Simulation summary

DD-r²SCANH with spin-orbit coupling predicts that Ag4Hg3Sn2Se9 (space group P1) has a computed band gap of 1.01 eV. r2SCAN predicts that ScZr3Sb2 (space group I4mm) has an energy of formation of -0.79 eV/atom. the study of doping limits (r²SCAN, against HSE06's band edges) gives Ca3Al2O6 (space group I4/mmm) a n-type doping limit below the conduction-band bottom of 0.68 eV and a p-type doping limit above the valence-band top of 0.32 eV. r2SCAN gives Cd2V2O7 (space group C2/m) a volume of 14.1 Å³/atom. Measurements on Cd2V2O7 (P-1) find a volume of 12.79 Å³/atom (296 K, diffraction). r2SCAN predicts that the (011) surface of Mg4InAl3Cr4S16 (space group P2/m) has a surface energy of 1.12 J/m2. r²SCAN+rVV10 gives CuTeSe (space group P2_13) a density of 6.96 g/cm³, an energy above competing phases of 50 meV/atom, a cohesive energy of 3.17 eV/atom and a states at Fermi level of 0.66 per eV per atom. HSE06 gives chalcopyrite MgSnAs2 an energy of the cheapest swap of two unlike atoms of 0.82 eV. r2SCAN predicts that Gd4Mg3Rh2 (space group P2/m) has a largest atomic moment of 7.20 μB, a magnetisation of 0.00 T, a size of the spin polarisation at Fermi level of 0.00 % and a lead of parallel spins over the best other order of -38 meV per magnetic atom.